| formula | space group | system | theory | remark | result | experimental value |
|---|---|---|---|---|---|---|
| Ge2AsPSe2 | P-1, triclinic | - | MACE-MPA-0+D3(BJ) (machine-learned potential) | - | compression modulus 27 GPa | - |
| Sr2BiNbO6 | R-3 | on the lattice of Ba2BiNbO6 | MN12-SX | - | theoretical energy band gap 3.5 eV | - |
| AgTlTe | P-6m2, hexagonal | - | r²SCAN | - | atomic volume 31 Å^3/atom | AgTlTe (Pnma): volume 27.63 Å³/atom (diffraction) |
| SnPS3 | R-3, rhombohedral | -3% [11-20] uniaxial strain, lateral dimensions fixed | rVV10 | - | lowest optical phonon frequency at Γ (imaginary shown as negative) 44.03 cm⁻¹ | - |
| Ti7MnGe4 | C2/m, monoclinic | (001) biaxial strain, ε = +0.8% | PET-OMAD-S (machine-learned potential) | without LO-TO splitting | top zone-centre optical mode 363 cm⁻¹ | - |
| LuBiO3 | R-3, rhombohedral | P = 6 GPa | PET-OMAD-S (machine-learned potential) | - | atomic volume 14 Å^3/atom | - |
| K2NaI2Br | Immm, orthorhombic | - | rev-vdW-DF2 | - | theoretical energy band gap 3.7 eV | - |
| ZnGe | Cmc21, orthorhombic | - | HSE06 | - | theoretical energy band gap 0.0 eV | - |
| Au3AsS4 | Pmn21 | - | PBEsol | - | formation energy from the elements 0.0 eV atom⁻¹ | - |
| ordered Ta0.5Nb0.5VN2 | Pmm2, orthorhombic | - | MACE-MPA-0 (machine-learned potential) | without LO-TO splitting | top zone-centre optical mode 608 cm⁻¹ | - |
| Zn2La2CuAgP4 | Cm, monoclinic | - | r²SCAN | - | average distance from the Zn site to its 4 nearest neighbors 2.494 Å | - |
| LaGe5 | Immm, orthorhombic | (100) biaxial strain, ε = +2.25% | r²SCAN | - | d_max from La to its first coordination shell 3.595 Å; out-of-plane strain normal to (100) -1.481 % | - |
| Sn2ZrS3Te3 | P3m1, trigonal | - | r²SCAN+rVV10 | - | elastic stiffness coefficient c33 30.10 GPa; elastic stiffness coefficient c44 7.96 GPa; Voigt-Reuss-Hill Poisson ratio ν_VRH 0.278 | - |
| Li3Ag2AuF6 | C2/m, monoclinic | - | PBEsol | - | atomic volume 12 Å^3/atom | - |
| Rh7Ga | Fm-3m, cubic | - | PBEsol | - | resistivity ρ at 300 K 8 μΩ cm | - |
| CaCu4In | F-43m, cubic | +0.75% uniaxial strain parallel to [001] | HSE03 | - | average DOS within approximately ±0.2 eV of the Fermi level 0.413 states/eV per atom; E_strain 0.243 meV atom⁻¹; tension-positive uniaxial stress 0.626 GPa | - |